Calculated properties

gallium aluminum oxide (GaAlO$_{3}$) in #8, biaxially strained by +2% in the (100) plane by HSE06@PBE → calculated min. direct gap 4.708 eV [measured: GaAlO3 (alloy, R-3c): band gap 6.45 eV (film, XPS energy-loss onset)]